{"formula": "PbSi5C6", "sg": "P3m1", "xc": "PBE", "remark": "doubtful: it includes the strain energy of another functional's geometry", "ΔE_f [eV per atom]": 0.2}
{"formula": "MgMnSSe", "sg": "Pmm2", "xc": "PET-OMat-S (machine-learned potential)", "remark": "not the ground state", "ΔE_f [eV per atom]": -0.9}
{"formula": "Na3SI", "sg": "Pm-3m", "case": "initialized in Pm-3m symmetry", "xc": "PW91", "ΔE_f [eV per atom]": -1.2}
{"formula": "SnZrO3 (tin zirconium oxide)", "sg": "Pm-3m", "xc": "LDA", "ΔE_f [eV per atom]": -2.7}
{"formula": "Sr-In-Ga-Pb compound Sr2In2GaPb", "sg": "P3m1", "xc": "r2SCAN", "remark": "doubtful: it includes the strain energy of another functional's geometry", "ΔE_f [eV per atom]": -0.5}
{"formula": "Ru-Ni-Pt-Al compound Ru3NiPt2Al6", "sg": "Cmmm", "xc": "TPSS", "remark": "doubtful: it includes the strain energy of another functional's geometry", "ΔE_f [eV per atom]": -0.8}
{"formula": "hafnium(IV) sulfide (HfS2)", "sg": "Pa-3", "xc": "PBE", "ΔE_f [eV per atom]": -1.3}
{"formula": "AlNO4", "sg": "P3_121", "xc": "PW91", "remark": "doubtful: it includes the strain energy of another functional's geometry", "ΔE_f [eV per atom]": -1.0}
{"formula": "Hg-Sn compound Hg2Sn", "sg": "Fm-3m", "xc": "PET-OMat-S (machine-learned potential)", "ΔE_f [eV per atom]": 0.0}
{"formula": "LaCu2Ge2 (lanthanum copper germanide)", "sg": "I4/mmm", "xc": "LDA", "ΔE_f [eV per atom]": -0.6}
{"formula": "zinc-blende CrSb", "sg": "F-43m", "lab value": "CrSb (P63/mmc): formation enthalpy -5.999 kJ/mol (powder, 298 K, high-temperature direct synthesis calorimetry)", "xc": "PET-OMat-S (machine-learned potential)", "ΔE_f [eV per atom]": 0.6}
{"formula": "ScInGa2O6", "sg": "R3", "xc": "BLYP", "remark": "doubtful: it includes the strain energy of another functional's geometry", "ΔE_f [eV per atom]": -2.1}
{"formula": "CrTiCN", "sg": "Pm", "xc": "optB86b-vdW", "remark": "doubtful: it includes the strain energy of another functional's geometry", "ΔE_f [eV per atom]": -0.9}
{"formula": "VWN2 (vanadium tungsten nitride)", "sg": "P4/mmm", "xc": "MACE-MPA-0 (machine-learned potential)", "ΔE_f [eV per atom]": -0.5}
{"formula": "Na2TiMoO6", "sg": "R3", "xc": "rSCAN", "remark": "doubtful: it includes the strain energy of another functional's geometry", "ΔE_f [eV per atom]": -2.6}
{"formula": "HfMoN2", "sg": "P3m1", "xc": "PBEsol", "ΔE_f [eV per atom]": -1.0}
{"formula": "La3V3Tl2C2 (lanthanum vanadium thallium carbide)", "sg": "P-4m2", "xc": "PBEsol", "remark": "doubtful: it includes the strain energy of another functional's geometry", "ΔE_f [eV per atom]": 0.2}
{"formula": "YPtSn2", "sg": "P4/mmm", "xc": "PBE", "remark": "doubtful: it includes the strain energy of another functional's geometry", "ΔE_f [eV per atom]": -0.6}
{"formula": "Pd3Zn3SnGe (palladium zinc tin germanide)", "sg": "Pm", "xc": "PBEsol", "ΔE_f [eV per atom]": -0.3}
{"formula": "Ti-Mo-Co-Al compound TiMoCoAl", "sg": "Pmmm", "xc": "PBEsol", "remark": "doubtful: it includes the strain energy of another functional's geometry", "ΔE_f [eV per atom]": -0.3}
{"formula": "In3GaAs2Sb2", "sg": "P-4m2", "xc": "LAK", "remark": "doubtful: it includes the strain energy of another functional's geometry", "ΔE_f [eV per atom]": -0.4}
{"formula": "cubic perovskite BiGaO3", "xc": "MACE-MPA-0+D3(BJ) (machine-learned potential)", "ΔE_f [eV per atom]": -1.6}
{"formula": "MnVO4 (manganese vanadium oxide)", "sg": "Imma", "xc": "PBE+U", "ΔE_f [eV per atom]": -2.2}
{"formula": "RuCoNiSi6 (ruthenium cobalt nickel silicide)", "sg": "P3m1", "xc": "PBEsol", "ΔE_f [eV per atom]": -0.5}